SevenNet-0 (machine-learned potential) run on MgF2 (space group Pa-3), at 10 GPa finished: volume = 9.5 Å³/atom; vs observed: MgF2 (P42/mnm) at ambient pressure: volume = 10.87 Å³/atom (diffraction)
Tersoff (force field) run on Ge5Si (space group P-3m1), -1% biaxial strain in the (0001) plane (remark: without LO-TO splitting) finished: highest zone-center phonon frequency = 434 cm-1
DFT (PBE) run on AgCrHfS4 (space group P2/m) finished: largest spin moment on one atom = 3.118 μB
PBE+D3(BJ) run on Sb₂S₃ (space group C2/m) finished: lattice constant a = 14.04 Å, lattice constant b = 3.799 Å, lattice constant c = 9.007 Å, density = 4.719 g/cm³, mean distance to the nearest neighbour = 2.513 Å, β of the conventional cell = 95.65 °; vs observed: Sb2S3 (Pnma): density = 4.64 g/cm³ (288 to 298 K)
DFT (PBEsol) run on SiWO₄ (space group Cmmm) finished: density of states within about 0.2 eV of the Fermi level = 0.232 states/eV per atom, shear modulus (Hill average) = 168.0 GPa, Young's modulus (Hill average) = 425.9 GPa
DFT (PBE) run on Al₂GaLaSb₄ (space group Cm), lattice parameters set to InGaAl₂Sb₄ values finished: calculated band gap = 0.00 eV
DFT (PBEsol) run on Cd₂CaP₂ (space group P-3m1) finished: lowest optical phonon at the zone centre (negative if imaginary) = 76.12 cm⁻¹
r2SCAN meta-GGA run on ZrW3N4 (space group C2/m) finished: density of states within about 0.2 eV of the Fermi level = 0.439 states/eV per atom
DFT (PBE) run on perovskite TaKO₃ finished: lattice constant a = 4.029 Å, density = 6.808 g/cm³, mean distance to the nearest neighbour = 2.181 Å; vs observed: a = 3.98 Å (cubic), density = 7.012 g/cm³ (cubic perovskite)
r2SCAN+D3(BJ) run on AlAs (space group P63mc), on the lattice of AlP finished: static dielectric constant = 9.6; vs observed: unstrained AlAs (zincblende, F-43m): static permittivity = 10.06
r2SCAN meta-GGA run on SnSiTe, sheet (remark: doubtful) finished: work function = 4.98 eV
revPBE run on Heusler SnFe₂V (remark: not the ground state) finished: density of states within about 0.2 eV of the Fermi level = 1.061 states/eV per atom, mean Fermi velocity = 1.502 10⁵ m/s, spin polarisation near the Fermi level = 58.26 %, largest spin moment on one atom = 0.785 μB